Simulation summary

- lithium magnesium orthosilicate (space group I-4), temperature: 300: Boltzmann equation in r2SCAN mean lattice thermal conductivity in r2SCAN at 300 K 17.4 W/(m K), lattice thermal conductivity in its worst direction at 300 K by the Boltzmann equation in r2SCAN 15.17 W/(m K), ratio of the best direction's lattice thermal conductivity to the worst's at 300 K by the Boltzmann equation in r2SCAN 1.44, mean width of the phonons, as a share of their frequency, at 300 K by the Boltzmann equation in r2SCAN 1.04 %, share of the lattice thermal conductivity that is tunnelling between modes at 300 K by the Boltzmann equation in r2SCAN 1.78 %
- Cs3YBi2 (space group Ibam), temperature: 300: Boltzmann equation in r2SCAN mean lattice thermal conductivity in r2SCAN at 300 K 0.41 W/(m K), lattice thermal conductivity in its worst direction at 300 K by the Boltzmann equation in r2SCAN 0.29 W/(m K), ratio of the best direction's lattice thermal conductivity to the worst's at 300 K by the Boltzmann equation in r2SCAN 2.09, mean width of the phonons, as a share of their frequency, at 300 K by the Boltzmann equation in r2SCAN 3.78 %, share of the lattice thermal conductivity that is tunnelling between modes at 300 K by the Boltzmann equation in r2SCAN 15.90 %
- NiYSb (space group P63mc), temperature: 300: Boltzmann equation in r2SCAN mean lattice thermal conductivity in r2SCAN at 300 K 3.56 W/(m K), lattice thermal conductivity in its worst direction at 300 K by the Boltzmann equation in r2SCAN 3.32 W/(m K), ratio of the best direction's lattice thermal conductivity to the worst's at 300 K by the Boltzmann equation in r2SCAN 1.11, mean width of the phonons, as a share of their frequency, at 300 K by the Boltzmann equation in r2SCAN 0.92 %, share of the lattice thermal conductivity that is tunnelling between modes at 300 K by the Boltzmann equation in r2SCAN 7.84 % [observed: NiYSb (F-43m): thermal conductivity 2.3 W/(m K) (300 K, lattice part)]
- SmLaO2Te (space group I4mm), temperature: 300: Boltzmann equation in r2SCAN mean lattice thermal conductivity in r2SCAN at 300 K 6.9 W/(m K), lattice thermal conductivity in its worst direction at 300 K by the Boltzmann equation in r2SCAN 3.26 W/(m K), ratio of the best direction's lattice thermal conductivity to the worst's at 300 K by the Boltzmann equation in r2SCAN 2.69, mean width of the phonons, as a share of their frequency, at 300 K by the Boltzmann equation in r2SCAN 1.50 %, share of the lattice thermal conductivity that is tunnelling between modes at 300 K by the Boltzmann equation in r2SCAN 1.82 %
- Be2BAsSe2 (space group Cmc21), temperature: 300: Boltzmann equation in r2SCAN mean lattice thermal conductivity in r2SCAN at 300 K 63.9 W/(m K), lattice thermal conductivity in its worst direction at 300 K by the Boltzmann equation in r2SCAN 57.02 W/(m K), ratio of the best direction's lattice thermal conductivity to the worst's at 300 K by the Boltzmann equation in r2SCAN 1.30, mean width of the phonons, as a share of their frequency, at 300 K by the Boltzmann equation in r2SCAN 0.17 %, share of the lattice thermal conductivity that is tunnelling between modes at 300 K by the Boltzmann equation in r2SCAN 0.20 %
- Mg2SeS (space group R3m), temperature: 300: Boltzmann equation in r2SCAN mean lattice thermal conductivity in r2SCAN at 300 K 20.3 W/(m K), lattice thermal conductivity in its worst direction at 300 K by the Boltzmann equation in r2SCAN 15.39 W/(m K), ratio of the best direction's lattice thermal conductivity to the worst's at 300 K by the Boltzmann equation in r2SCAN 1.48, mean width of the phonons, as a share of their frequency, at 300 K by the Boltzmann equation in r2SCAN 0.71 %, share of the lattice thermal conductivity that is tunnelling between modes at 300 K by the Boltzmann equation in r2SCAN 0.41 %
- ZnMg7O8 (space group P4/mmm), temperature: 300: Boltzmann equation in r2SCAN mean lattice thermal conductivity in r2SCAN at 300 K 24.4 W/(m K), lattice thermal conductivity in its worst direction at 300 K by the Boltzmann equation in r2SCAN 19.15 W/(m K), ratio of the best direction's lattice thermal conductivity to the worst's at 300 K by the Boltzmann equation in r2SCAN 1.41, mean width of the phonons, as a share of their frequency, at 300 K by the Boltzmann equation in r2SCAN 1.11 %
- Rb3Ba4AgHf4Nb4O24 (space group P-43m), temperature: 300: Boltzmann equation in r2SCAN mean lattice thermal conductivity in r2SCAN at 300 K 3.77 W/(m K), lattice thermal conductivity in its worst direction at 300 K by the Boltzmann equation in r2SCAN 3.77 W/(m K), ratio of the best direction's lattice thermal conductivity to the worst's at 300 K by the Boltzmann equation in r2SCAN 1.00, mean width of the phonons, as a share of their frequency, in r2SCAN at 300 K 2.7 %
- Zn3LaSrNaO6 (space group P212121), temperature: 300: Boltzmann equation in r2SCAN mean lattice thermal conductivity in r2SCAN at 300 K 2.43 W/(m K), lattice thermal conductivity in its worst direction at 300 K by the Boltzmann equation in r2SCAN 1.96 W/(m K), ratio of the best direction's lattice thermal conductivity to the worst's at 300 K by the Boltzmann equation in r2SCAN 1.40, mean width of the phonons, as a share of their frequency, in r2SCAN at 300 K 3.7 %, share of the lattice thermal conductivity that is tunnelling between modes at 300 K by the Boltzmann equation in r2SCAN 25.45 %
- Ni2HfCaSb2 (space group P-4m2), temperature: 300: Boltzmann equation in r2SCAN mean lattice thermal conductivity in r2SCAN at 300 K 5.8 W/(m K), lattice thermal conductivity in its worst direction at 300 K by the Boltzmann equation in r2SCAN 5.03 W/(m K), ratio of the best direction's lattice thermal conductivity to the worst's at 300 K by the Boltzmann equation in r2SCAN 1.23, mean width of the phonons, as a share of their frequency, at 300 K by the Boltzmann equation in r2SCAN 0.88 %, share of the lattice thermal conductivity that is tunnelling between modes at 300 K by the Boltzmann equation in r2SCAN 1.31 %
- PtPdS2 (space group Pmmm), temperature: 300: Boltzmann equation in r2SCAN mean lattice thermal conductivity in r2SCAN at 300 K 51.0 W/(m K), lattice thermal conductivity in its worst direction at 300 K by the Boltzmann equation in r2SCAN 41.31 W/(m K), ratio of the best direction's lattice thermal conductivity to the worst's at 300 K by the Boltzmann equation in r2SCAN 1.64, mean width of the phonons, as a share of their frequency, at 300 K by the Boltzmann equation in r2SCAN 0.29 %, share of the lattice thermal conductivity that is tunnelling between modes at 300 K by the Boltzmann equation in r2SCAN 0.10 %
- Sc2ZrO5 (space group Cmcm), temperature: 300: Boltzmann equation in r2SCAN mean lattice thermal conductivity in r2SCAN at 300 K 12.8 W/(m K), lattice thermal conductivity in its worst direction at 300 K by the Boltzmann equation in r2SCAN 10.27 W/(m K), ratio of the best direction's lattice thermal conductivity to the worst's at 300 K by the Boltzmann equation in r2SCAN 1.41, mean width of the phonons, as a share of their frequency, at 300 K by the Boltzmann equation in r2SCAN 1.60 %, share of the lattice thermal conductivity that is tunnelling between modes at 300 K by the Boltzmann equation in r2SCAN 3.68 %
- BeZn2O3 (space group Cmc21), temperature: 300: Boltzmann equation in r2SCAN mean lattice thermal conductivity in r2SCAN at 300 K 20.2 W/(m K), lattice thermal conductivity in its worst direction at 300 K by the Boltzmann equation in r2SCAN 18.70 W/(m K), ratio of the best direction's lattice thermal conductivity to the worst's at 300 K by the Boltzmann equation in r2SCAN 1.15, mean width of the phonons, as a share of their frequency, at 300 K by the Boltzmann equation in r2SCAN 0.96 %, share of the lattice thermal conductivity that is tunnelling between modes at 300 K by the Boltzmann equation in r2SCAN 1.12 %
- ScCu2LuS4 (space group P3m1), temperature: 300: Boltzmann equation in r2SCAN mean lattice thermal conductivity in r2SCAN at 300 K 4.27 W/(m K), lattice thermal conductivity in its worst direction at 300 K by the Boltzmann equation in r2SCAN 2.87 W/(m K), ratio of the best direction's lattice thermal conductivity to the worst's at 300 K by the Boltzmann equation in r2SCAN 1.73, mean width of the phonons, as a share of their frequency, in r2SCAN at 300 K 3.5 %, share of the lattice thermal conductivity that is tunnelling between modes at 300 K by the Boltzmann equation in r2SCAN 3.86 %
- CuAu-ordered GaAlN2 (space group P-4m2), temperature: 300: Boltzmann equation in r2SCAN mean lattice thermal conductivity in r2SCAN at 300 K 145.1 W/(m K), lattice thermal conductivity in its worst direction at 300 K by the Boltzmann equation in r2SCAN 118.53 W/(m K), ratio of the best direction's lattice thermal conductivity to the worst's at 300 K by the Boltzmann equation in r2SCAN 1.34, mean width of the phonons, as a share of their frequency, at 300 K by the Boltzmann equation in r2SCAN 0.30 %, share of the lattice thermal conductivity that is tunnelling between modes at 300 K by the Boltzmann equation in r2SCAN 0.00 %
- Be2ZnO3 (space group Imm2), temperature: 300: Boltzmann equation in r2SCAN mean lattice thermal conductivity in r2SCAN at 300 K 42.9 W/(m K), lattice thermal conductivity in its worst direction at 300 K by the Boltzmann equation in r2SCAN 37.53 W/(m K), ratio of the best direction's lattice thermal conductivity to the worst's at 300 K by the Boltzmann equation in r2SCAN 1.42, mean width of the phonons, as a share of their frequency, at 300 K by the Boltzmann equation in r2SCAN 0.72 %, share of the lattice thermal conductivity that is tunnelling between modes at 300 K by the Boltzmann equation in r2SCAN 0.63 %
- Mo5Mn3Mg2N10 (space group R3m), temperature: 300: Boltzmann equation in r2SCAN (remark: without scattering by spins) mean lattice thermal conductivity in r2SCAN at 300 K 21.6 W/(m K), lattice thermal conductivity in its worst direction at 300 K by the Boltzmann equation in r2SCAN 7.34 W/(m K), ratio of the best direction's lattice thermal conductivity to the worst's at 300 K by the Boltzmann equation in r2SCAN 3.92
- AlWO4 (space group Immm), temperature: 300: Boltzmann equation in r2SCAN mean lattice thermal conductivity in r2SCAN at 300 K 23.5 W/(m K), lattice thermal conductivity in its worst direction at 300 K by the Boltzmann equation in r2SCAN 13.65 W/(m K), ratio of the best direction's lattice thermal conductivity to the worst's at 300 K by the Boltzmann equation in r2SCAN 2.30, mean width of the phonons, as a share of their frequency, at 300 K by the Boltzmann equation in r2SCAN 1.25 %, share of the lattice thermal conductivity that is tunnelling between modes at 300 K by the Boltzmann equation in r2SCAN 2.42 %
- GaMg2SbN4 (space group I-4), temperature: 300: Boltzmann equation in r2SCAN mean lattice thermal conductivity in r2SCAN at 300 K 55.2 W/(m K), lattice thermal conductivity in its worst direction at 300 K by the Boltzmann equation in r2SCAN 53.36 W/(m K), ratio of the best direction's lattice thermal conductivity to the worst's at 300 K by the Boltzmann equation in r2SCAN 1.10, mean width of the phonons, as a share of their frequency, at 300 K by the Boltzmann equation in r2SCAN 0.41 %, share of the lattice thermal conductivity that is tunnelling between modes at 300 K by the Boltzmann equation in r2SCAN 0.13 %
- HfSnO4 (space group Cmmm), temperature: 300: Boltzmann equation in r2SCAN mean lattice thermal conductivity in r2SCAN at 300 K 32.7 W/(m K), lattice thermal conductivity in its worst direction at 300 K by the Boltzmann equation in r2SCAN 25.04 W/(m K), ratio of the best direction's lattice thermal conductivity to the worst's at 300 K by the Boltzmann equation in r2SCAN 1.84, mean width of the phonons, as a share of their frequency, at 300 K by the Boltzmann equation in r2SCAN 1.04 %, share of the lattice thermal conductivity that is tunnelling between modes at 300 K by the Boltzmann equation in r2SCAN 1.00 %
- CaMg3C4O12 (space group R32), temperature: 300: Boltzmann equation in r2SCAN mean lattice thermal conductivity in r2SCAN at 300 K 3.1 W/(m K), lattice thermal conductivity in its worst direction at 300 K by the Boltzmann equation in r2SCAN 3.10 W/(m K), ratio of the best direction's lattice thermal conductivity to the worst's at 300 K by the Boltzmann equation in r2SCAN 1.00, mean width of the phonons, as a share of their frequency, at 300 K by the Boltzmann equation in r2SCAN 2.60 %, share of the lattice thermal conductivity that is tunnelling between modes at 300 K by the Boltzmann equation in r2SCAN 21.00 %
- Ge9Si (space group R3m), temperature: 300: Boltzmann equation in r2SCAN mean lattice thermal conductivity in r2SCAN at 300 K 45.6 W/(m K), lattice thermal conductivity in its worst direction at 300 K by the Boltzmann equation in r2SCAN 34.62 W/(m K), ratio of the best direction's lattice thermal conductivity to the worst's at 300 K by the Boltzmann equation in r2SCAN 1.47, mean width of the phonons, as a share of their frequency, at 300 K by the Boltzmann equation in r2SCAN 0.39 %, share of the lattice thermal conductivity that is tunnelling between modes at 300 K by the Boltzmann equation in r2SCAN 0.30 %
- AlRhRu3TiZrSi (space group R3m), temperature: 300: Boltzmann equation in r2SCAN (remark: without scattering by electrons) mean lattice thermal conductivity in r2SCAN at 300 K 15.0 W/(m K), lattice thermal conductivity in its worst direction at 300 K by the Boltzmann equation in r2SCAN 14.83 W/(m K), ratio of the best direction's lattice thermal conductivity to the worst's at 300 K by the Boltzmann equation in r2SCAN 1.03
- zinc blende aluminum nitride, temperature: 300: Boltzmann equation in r2SCAN mean lattice thermal conductivity in r2SCAN at 300 K 313.0 W/(m K), lattice thermal conductivity in its worst direction at 300 K by the Boltzmann equation in r2SCAN 312.86 W/(m K), ratio of the best direction's lattice thermal conductivity to the worst's at 300 K by the Boltzmann equation in r2SCAN 1.00, mean width of the phonons, as a share of their frequency, at 300 K by the Boltzmann equation in r2SCAN 0.20 %, share of the lattice thermal conductivity that is tunnelling between modes at 300 K by the Boltzmann equation in r2SCAN 1.00 % [observed: AlN (hexagonal, P63mc): thermal conductivity 285 W/(m K)]
- CsMg3GeBi (space group P4/nmm), temperature: 300: Boltzmann equation in r2SCAN mean lattice thermal conductivity in r2SCAN at 300 K 2.42 W/(m K), lattice thermal conductivity in its worst direction at 300 K by the Boltzmann equation in r2SCAN 0.72 W/(m K), ratio of the best direction's lattice thermal conductivity to the worst's at 300 K by the Boltzmann equation in r2SCAN 4.54, mean width of the phonons, as a share of their frequency, at 300 K by the Boltzmann equation in r2SCAN 1.57 %, share of the lattice thermal conductivity that is tunnelling between modes at 300 K by the Boltzmann equation in r2SCAN 4.65 %
- Ga3CoZn2O8 (space group R-3m), temperature: 300: Boltzmann equation in r2SCAN mean lattice thermal conductivity in r2SCAN at 300 K 27.1 W/(m K), lattice thermal conductivity in its worst direction at 300 K by the Boltzmann equation in r2SCAN 26.63 W/(m K), ratio of the best direction's lattice thermal conductivity to the worst's at 300 K by the Boltzmann equation in r2SCAN 1.05, mean width of the phonons, as a share of their frequency, at 300 K by the Boltzmann equation in r2SCAN 1.08 %, share of the lattice thermal conductivity that is tunnelling between modes at 300 K by the Boltzmann equation in r2SCAN 1.55 %
- zinc blende gallium nitride, temperature: 300: Boltzmann equation in r2SCAN mean lattice thermal conductivity in r2SCAN at 300 K 224.1 W/(m K), lattice thermal conductivity in its worst direction at 300 K by the Boltzmann equation in r2SCAN 224.07 W/(m K), ratio of the best direction's lattice thermal conductivity to the worst's at 300 K by the Boltzmann equation in r2SCAN 1.00, mean width of the phonons, as a share of their frequency, at 300 K by the Boltzmann equation in r2SCAN 0.16 %, share of the lattice thermal conductivity that is tunnelling between modes at 300 K by the Boltzmann equation in r2SCAN 0.55 % [observed: GaN (P63mc): thermal conductivity 1.95 W/(cm K)]
- sodium lutetium fluoride (space group P3), temperature: 300: Boltzmann equation in r2SCAN mean lattice thermal conductivity in r2SCAN at 300 K 2.34 W/(m K), lattice thermal conductivity in its worst direction at 300 K by the Boltzmann equation in r2SCAN 2.20 W/(m K), ratio of the best direction's lattice thermal conductivity to the worst's at 300 K by the Boltzmann equation in r2SCAN 1.19, mean width of the phonons, as a share of their frequency, in r2SCAN at 300 K 3.9 %, share of the lattice thermal conductivity that is tunnelling between modes at 300 K by the Boltzmann equation in r2SCAN 21.00 %
- BiLuTeO6 (space group P212121), temperature: 300: Boltzmann equation in r2SCAN mean lattice thermal conductivity in r2SCAN at 300 K 2.21 W/(m K), lattice thermal conductivity in its worst direction at 300 K by the Boltzmann equation in r2SCAN 2.10 W/(m K), ratio of the best direction's lattice thermal conductivity to the worst's at 300 K by the Boltzmann equation in r2SCAN 1.09, mean width of the phonons, as a share of their frequency, in r2SCAN at 300 K 2.4 %, share of the lattice thermal conductivity that is tunnelling between modes at 300 K by the Boltzmann equation in r2SCAN 16.35 %
- Mg3Zn3Mn2Mo7ON14 (space group P3m1), temperature: 300: Boltzmann equation in r2SCAN (remark: without scattering by spins) mean lattice thermal conductivity in r2SCAN at 300 K 17.6 W/(m K)
- AlMgPS (space group R3m), temperature: 300: Boltzmann equation in r2SCAN mean lattice thermal conductivity in r2SCAN at 300 K 41.2 W/(m K), lattice thermal conductivity in its worst direction at 300 K by the Boltzmann equation in r2SCAN 32.12 W/(m K), ratio of the best direction's lattice thermal conductivity to the worst's at 300 K by the Boltzmann equation in r2SCAN 1.43, mean width of the phonons, as a share of their frequency, at 300 K by the Boltzmann equation in r2SCAN 0.45 %, share of the lattice thermal conductivity that is tunnelling between modes at 300 K by the Boltzmann equation in r2SCAN 0.24 %
- B3 magnesium selenide, temperature: 300: Boltzmann equation in r2SCAN mean lattice thermal conductivity in r2SCAN at 300 K 26.9 W/(m K), lattice thermal conductivity in its worst direction at 300 K by the Boltzmann equation in r2SCAN 26.93 W/(m K), ratio of the best direction's lattice thermal conductivity to the worst's at 300 K by the Boltzmann equation in r2SCAN 1.00, mean width of the phonons, as a share of their frequency, at 300 K by the Boltzmann equation in r2SCAN 0.74 %, share of the lattice thermal conductivity that is tunnelling between modes at 300 K by the Boltzmann equation in r2SCAN 0.65 %